At the DFT-r2SCAN level, stannite-type Cu2HgSnS4 (at 2 GPa) shows a cell volume per atom of 21 Å³ per atom. In experiments on C3H8ClNO4 (P21/c), the volume is 9.71 Å³/atom (293 K, diffraction). At the HSE06+D3 level, C3H8ClNO4 (space group P21/c, #14) shows a cell volume per atom of 9 Å³ per atom. According to PET-OMAD-S (machine-learned potential), TaMoN2 (space group Pmm2) (Pmm2 order with 17% unlike pairs) has a cell volume per atom of 10 Å³ per atom. At the DFT (LDA) level, C1 O1 S1 (space group R3m, #160) (at 8 GPa) shows a cell volume per atom of 13 Å³ per atom. According to DFT-PBEsol, Al2 N4 Sc1 Y1 (space group Cmmm, #65) (at 6 GPa) has a cell volume per atom of 11 Å³ per atom. According to r2SCANh, Hg2 Pb3 S6 Sn1 (space group P3m1, #156) has a cell volume per atom of 24 Å³ per atom. According to DFT-HSE06, Hg1 Mg2 Te4 Zn1 (space group Pm, #6) has a cell volume per atom of 33 Å³ per atom. At the PET-OMat-S (machine-learned potential) level, Ni1 Si3 V1 (space group Cmmm, #65) (remark: doubtful: it relaxed to a cell whose proportions differ from the given one's by over 8%) shows a cell volume per atom of 14 Å³ per atom. At the DFT-r2SCAN level, C4 Nb1 W2 Zr1 (space group C2/m, #12) (under biaxial strain of +1.6% in the (001) plane) shows a cell volume per atom of 11 Å³ per atom. According to PET-MAD-S 1.6 (machine-learned potential), Cu2CdSiTe4 (space group Aem2) has a cell volume per atom of 28 Å³ per atom. According to rev-vdW-DF2, Sb2Sc2Se3Te3 (space group R3m) (-1% biaxial strain in the (0001) plane) has a cell volume per atom of 27 Å³ per atom. According to DFT-r2SCAN, Mg2Cd5Te7 (space group R3m) has a cell volume per atom of 35 Å³ per atom. At the BEEF-vdW level, Pb2 Te5 Zn3 (space group R3m, #160) (at 3 GPa) shows a cell volume per atom of 34 Å³ per atom. According to PET-OMat-S (machine-learned potential), Hf1 Ru1 Si1 (space group Pnma, #62) has a cell volume per atom of 16 Å³ per atom. According to DFT-PBEsol, CsLuCl2Br2 (space group R3m) (at 0.5 GPa) has a cell volume per atom of 32 Å³ per atom. According to DFT-r2SCAN, Ag7 Cd1 (space group Fmmm, #69) has a cell volume per atom of 18 Å³ per atom. According to HISS, ZrSiC2 (space group P-4m2) has a cell volume per atom of 13 Å³ per atom. Experimentally, unstrained Gd1 H3 (P-3c1) has a volume of 10.13 Å³/atom (diffraction). According to mBEEF, Gd1 H3 (space group P63/mmc, #194) (under biaxial strain of -1% in the (0001) plane) has a cell volume per atom of 10 Å³ per atom. At the HSEsol level, LiIrNiGa (space group F-43m) shows a cell volume per atom of 12 Å³ per atom. At the DFT-PBEsol level, Ag1 Co3 Ni2 Sb6 (space group R-3, #148) shows a cell volume per atom of 17 Å³ per atom. At the DFT-PBEsol level, Sc3IrO6 (space group R-3) shows a cell volume per atom of 12 Å³ per atom. According to DFT-r2SCAN, C4 Mo1 Si2 Ta1 (space group P3m1, #156) (at 6 GPa) has a cell volume per atom of 12 Å³ per atom. At the r2SCAN+D3(BJ) level, C5H8Cl8V2O5 (space group P21/c, #14) shows a cell volume per atom of 15 Å³ per atom. According to DFT-HSE06, K1 Nb1 Se3 (space group Pm-3m, #221) has a cell volume per atom of 26 Å³ per atom. At the DFT-PBEsol level, Ge1 Ni2 Pd2 Sn1 (space group C2/m, #12) shows a cell volume per atom of 14 Å³ per atom. According to DFT-PBEsol, Pd1 Pt7 (space group Fm-3m, #225) (under biaxial strain of +1.5% in the (001) plane) has a cell volume per atom of 15 Å³ per atom. At the rev-vdW-DF2 level, Se4 Te1 Zr1 (space group C2/m, #12) (under biaxial strain of +1.5% in the (100) plane) shows a cell volume per atom of 27 Å³ per atom. According to DFT-r2SCAN, In4 Y1 (space group P21/m, #11) has a cell volume per atom of 25 Å³ per atom. At the rev-vdW-DF2 level, Ti2Se3Te (space group P-6m2) (-2.4% uniaxial strain along [0001]) shows a cell volume per atom of 23 Å³ per atom. In the lab, unstrained SiSe2 (Ibam) shows a volume of 28.28 Å³/atom (diffraction). According to MACE-MPA-0+D3(BJ) (machine-learned potential), orthorhombic SiSe2 (space group Ibam, #72) (under biaxial strain of -1.5% in the (001) plane) has a cell volume per atom of 28 Å³ per atom. According to DFT-HSE06, As4 Ga3 In5 P4 (space group Cm, #8) (under biaxial strain of +1% in the (010) plane) has a cell volume per atom of 25 Å³ per atom. At the HSE06+D3 level, Ga1 In5 Se6 (space group Cm, #8) (under biaxial strain of +2% in the (001) plane) shows a cell volume per atom of 30 Å³ per atom.